First-principles data

[AM05] Heusler Rh₂CuSn [Fm3̄m]: a = 6.118 Å [experiment: a = 6.146 Å (Heusler)]
[r2SCAN+U, Reuss's bound, as under hydrostatic pressure] PdCrO2 [R-3m]: K_0 = 177 GPa
[revPBE] Ti₂AlN [P6₃/mmc]: a = 3.007 Å, cell parameter along the c axis = 13.712 Å [experiment: a = 2.987 Å (powder, X-ray diffraction)]
[BLYP] full-Heusler Ni₂NbSn: a = 6.298 Å [experiment: a = 6.156 Å (diffraction)]
[AM05] skutterudite LaRu₄P₁₂: a = 8.011 Å [experiment: a = 8.061 Å (filled skutterudite, 300 K, synchrotron diffraction)]
[r2SCAN+rVV10] cadmoselite (CdSe): a = 4.317 Å, cell parameter along the c axis = 7.041 Å [experiment: a = 4.3 Å (hexagonal, point group 6mm, single crystal)]
[HSEsol] rhombohedral TiF3 [R-3c]: a = 5.520 Å, cell parameter along the c axis = 13.528 Å [experiment: a = 5.44, c = 13.61 Å (VF3 type)]
[HSE06 hybrid DFT] cubic BP: static ε_r = 8.4 [experiment: static permittivity = 11]
[DFT-LDA] antifluorite Na2S [Fm-3m]: a = 6.384 Å [experiment: a = 6.523 Å (C1)]
[HSEsol] GdNi [Cmcm]: spin moment at the Gd site = 7.12 μ_B, spin moment at the Ni site = 0.13 μ_B [experiment: ordered moment = 0.12 μB (for Ni, roughly, spin and orbital parts together, opposite to the Gd moments, at 25 K, by x-ray magnetic circular dichroism, on a polycrystal)]
[BEEF-vdW, with its ensemble's spread] 1T-TiS₂ [P3̄m1]: ΔH_f = -1.30 eV per atom [experiment: formation enthalpy = -97.3 kcal/mol (α, 298 K)]
[PBE+D3] rutile-type ZnF₂: elastic constant C33 = 185 GPa, elastic constant C44 = 33.2 GPa, elastic constant C66 = 78.1 GPa [experiment: C33 = 192.2 GPa, C44 = 39.5 GPa, C66 = 80.7 GPa]
[BEEF-vdW] Ba6Al4(B6O13)(B6O14)(BO3)2 [P-1]: cell volume per atom = 13.1 Å³/atom [experiment: volume = 12.44 Å³/atom (290 K, diffraction)]
[r2SCAN with independent particles and HSE06's gap, where absorption reaches 1 per μm] monoclinic WO3 [P21/c], on the r2SCAN structure: calculated optical bandgap (E_g^opt) = 3.54 eV [experiment: band gap = 2.8 eV (monoclinic)]
[RPBE] Zr₂Ag [I4/mmm]: a = 3.286 Å, cell parameter along the c axis = 12.259 Å [experiment: a = 3.246, c = 12.004 Å (diffraction)]
[optB86b-vdW] NaIn(TeO3)2 [Pbca]: cell volume per atom = 15.0 Å³/atom [experiment: volume = 14.96 Å³/atom (298 K, diffraction)]
[optB88-vdW] Ni₂SiO₄ spinel: elastic constant C33 = 337 GPa, elastic constant C44 = 86.5 GPa, elastic constant C66 = 86.5 GPa [experiment: C44 = 106 GPa (spinel, single crystal, 298 K)]
[rev-vdW-DF2] β-pyrochlore CsOs₂O₆: a = 10.191 Å [experiment: a = 10.149 Å (β-pyrochlore)]
[B3LYP] ZrB₁₂ [Fm3̄m]: a = 7.404 Å [experiment: a = 7.408 Å (cubic)]
[r2SCAN0] Pb₅S₂I₆ [C2/m]: cell volume per atom = 37.2 Å³/atom [experiment: volume = 35.26 Å³/atom (diffraction)]
[DFT-LDA] CdCl2-type NiCl₂ (remark: in its own antiferromagnetic order): magnetization M = 0.00 μB per atom
[DFT (PBEsol)] A15 V3Sn [Pm-3n]: spin moment at the V site = 0.00 μ_B
[r2SCAN+rVV10] galaxite (MnAl₂O₄): G_iso = 82.0 GPa, isotropic modulus of elasticity E = 217 GPa, isotropic Poisson's ratio = 0.322, elastic constant C11 = 280 GPa, elastic constant C12 = 165 GPa, elastic constant C13 = 165 GPa [experiment: shear modulus = 88.7 GPa (single crystal, Brillouin scattering), C11 = 271.3 GPa (single crystal, Brillouin scattering), C12 = 164.8 GPa (single crystal, Brillouin scattering)]
[HSE06 hybrid DFT] BiCu3O2(SeO3)2Cl [Pmmn]: a = 6.364 Å, cell parameter along the b axis = 9.674 Å, cell parameter along the c axis = 7.364 Å [experiment: a = 6.354, b = 9.63, c = 7.22 Å (diffraction, on the paper's own axes)]
[RPBE] Pb₃BiV₃O₁₂ [Cc]: cell volume per atom = 18.7 Å³/atom
[B3LYP] orthorhombic I [Cmce] (remark: it relaxed far from the starting structure): ε_inf = 3.13
[DFT (PBE)] Rb(H₂SeO₃)(HSeO₃) [P2₁2₁2₁]: cell volume per atom = 15.3 Å³/atom [experiment: volume = 13.84 Å³/atom (diffraction)]
[SCAN] NdB₄ [P4/mbm]: a = 7.210 Å, cell parameter along the c axis = 4.110 Å [experiment: a = 7.22, c = 4.103 Å (295 K, powder XRD)]
[r2SCAN meta-GGA] matlockite-type BaClF: cell volume per atom = 23.4 Å³/atom [experiment: volume = 23.56 Å³/atom (diffraction)]
[rev-vdW-DF2] cementite (Fe₃C): ΔH_f = 0.01 eV per atom [experiment: formation enthalpy = 25.1 kJ/mol, or 0.065 eV/atom (298 K)]
[HSE06 hybrid DFT] AlV₄S₈ [F4̄3m]: magnetization M = 0.54 μB per atom
[r2SCAN with independent particles and HSE06's gap] chalcopyrite ZnSiP₂ [I4̄2d], on the r2SCAN structure: ε_inf = 9.05 [experiment: electronic permittivity = 9.26 (in the basal plane, 300 K, infrared reflectivity)]